| Compound | Space group | System | Theory | Volume per atom [A^3/atom] | observed |
|---|---|---|---|---|---|
| Tb2Co2I | P6_3/mmc, #194 | - | r2SCAN meta-GGA | 23.4 | - |
| Cu2CdGe3S8 | P2 | - | r2SCAN meta-GGA | 21.2 | - |
| Cs2MgCdF6 | Fm-3m, #225 | - | r2SCAN meta-GGA | 16.1 | - |
| SrV2F12 | P2_1, #4 | - | r²SCAN+U+rVV10 | 13.8 | - |
| TlCu3S2 | C2/m, #12 | - | r²SCAN+rVV10 | 17.5 | - |
| Sc3PbB5 | R-3m, #166 | - | r2SCAN meta-GGA | 12.9 | - |
| β-K2SO4-type rubidium molybdate | - | - | DFT (PBEsol) | 20.4 | Rb2MoO4 (C2/m): volume = 20.24 Å³/atom (diffraction) |
| Ti2GaO | P63/mmc | - | r2SCAN meta-GGA | 12.7 | - |
| calcium erbium sulfide | Pnma, #62 | - | r2SCAN meta-GGA | 23.1 | - |
| Ta3NbN4 | P-62m, #189 | - | r2SCAN meta-GGA | 11.4 | - |
| indium selenide bromide | R3m, #160 | - | HSE06+D3 | 27.2 | - |
| OsTeS | P2_13, #198 | - | r²SCAN+rVV10 | 18.4 | - |
| CdGaAlSnP4 | I-4, #82 | - | HSE06 hybrid DFT | 22.7 | - |
| SrBePF | P4/nmm | - | HSE06 hybrid DFT | 16.3 | - |
| K2CdO2 | Pbcn, #60 | - | r²SCAN+rVV10 | 18.7 | volume = 19.20 Å³/atom (diffraction) |
| Au2Ti4N3 | R-3m | no spin | r2SCAN meta-GGA | 12.1 | - |